Simulation summary

- BaCdO2 [Pnma]: HSE06 theoretical smallest valence-to-conduction band separation at the same k-point 2.37 eV
- HfCs2F6 [P-3m1]: HSE06 theoretical smallest valence-to-conduction band separation at the same k-point 9.58 eV
- AuCaCl3 [P2/m]: PBE0 theoretical smallest valence-to-conduction band separation at the same k-point 6.03 eV, theoretical Eg (with SOC) 5.42 eV, mass density 3.65 g/cm^3
- Ba3AsN [P63/mmc]: HSE06 theoretical smallest valence-to-conduction band separation at the same k-point 1.53 eV, mass density 5.44 g/cm^3
- MoBeY2O7 [Cm]: HSE06 theoretical smallest valence-to-conduction band separation at the same k-point 3.76 eV
- Rb2NaY(BO3)2 [P-3m1]: HSE06 theoretical smallest valence-to-conduction band separation at the same k-point 5.41 eV, mass density 3.96 g/cm^3, energy relative to the most stable decomposition products 2 meV per atom
- YRbO2 [R-3m]: HSE06 theoretical smallest valence-to-conduction band separation at the same k-point 5.33 eV, mass density 5.02 g/cm^3, energy relative to the most stable decomposition products -96 meV per atom
- CdI2-type GeI2: HSE06 theoretical smallest valence-to-conduction band separation at the same k-point 2.56 eV [experimental value: band gap = 2.59 eV (optical measurement)]
- PdRb2S2 [Immm]: HSE06 theoretical smallest valence-to-conduction band separation at the same k-point 2.84 eV
- RbCuO2 [Cmcm]: HSE06 theoretical smallest valence-to-conduction band separation at the same k-point 3.43 eV
- ScSBr [Cmcm]: HSE06 theoretical smallest valence-to-conduction band separation at the same k-point 3.28 eV
- LaPbO2Br [Cmcm]: HSE06 theoretical smallest valence-to-conduction band separation at the same k-point 4.53 eV
- NbTlF6 [R-3]: HSE06 theoretical smallest valence-to-conduction band separation at the same k-point 4.98 eV
- matlockite-type BiOI: HSE06 theoretical smallest valence-to-conduction band separation at the same k-point 2.63 eV [experimental value: smallest direct gap = 1.94 eV (298 K, optical absorption)]
- Pt2RbSe3 [R-3m]: HSE06 theoretical smallest valence-to-conduction band separation at the same k-point 1.68 eV
- Sr2H2IBr [P4mm]: HSE06 theoretical smallest valence-to-conduction band separation at the same k-point 4.52 eV, theoretical Eg (with SOC) 4.34 eV
- KPt3C7N7 [C2221]: HSE06 theoretical smallest valence-to-conduction band separation at the same k-point 2.41 eV, theoretical Eg (with SOC) 2.13 eV
- InOI [Pmmn]: HSE06 theoretical smallest valence-to-conduction band separation at the same k-point 2.25 eV
- BiI2Br [Pnma]: HSE06 theoretical smallest valence-to-conduction band separation at the same k-point 2.46 eV
- Sn2CsI4Cl [I4/mcm]: HSE06 theoretical smallest valence-to-conduction band separation at the same k-point 3.01 eV
- Bi2SiO5 [Cmc21]: HSE06 theoretical smallest valence-to-conduction band separation at the same k-point 4.02 eV
- Sr2PbO6S [Cmc21]: HSE06 theoretical smallest valence-to-conduction band separation at the same k-point 4.10 eV
- Ba2SnTeO6 [Fm-3m]: HSE06 theoretical smallest valence-to-conduction band separation at the same k-point 2.66 eV
- ZnCs2O2 [I4/mmm]: HSE06 theoretical smallest valence-to-conduction band separation at the same k-point 3.52 eV
- W4Rb2O13 [P6]: HSE06 theoretical smallest valence-to-conduction band separation at the same k-point 4.05 eV, theoretical Eg (with SOC) 3.50 eV
- CsLuS2 [P63/mmc]: HSE06 theoretical smallest valence-to-conduction band separation at the same k-point 3.92 eV, mass density 5.52 g/cm^3
- In3TlBr4 [Pmmn]: HSE06 theoretical smallest valence-to-conduction band separation at the same k-point 1.90 eV
- InBr [P4/nmm]: HSE06 theoretical smallest valence-to-conduction band separation at the same k-point 1.52 eV [experimental value: InBr (Cmcm): smallest direct gap = 2.33 eV (2 K, polarised reflection)]
- Ga5Pr3O12 [Pm]: HSE06 (remark: 4f levels left out) theoretical smallest valence-to-conduction band separation at the same k-point 4.54 eV, theoretical Eg (with SOC) 4.52 eV
- Na2(NH2)Br [Cmm2]: HSE06+D3 theoretical smallest valence-to-conduction band separation at the same k-point 4.10 eV, mass density 2.70 g/cm^3, energy relative to the most stable decomposition products 38 meV per atom
- ScZn3NaO5 [P3m1]: HSE06 theoretical smallest valence-to-conduction band separation at the same k-point 3.30 eV, mass density 4.82 g/cm^3, energy relative to the most stable decomposition products 15 meV per atom
- NbTiYO6 [P212121]: HSE06 theoretical smallest valence-to-conduction band separation at the same k-point 4.78 eV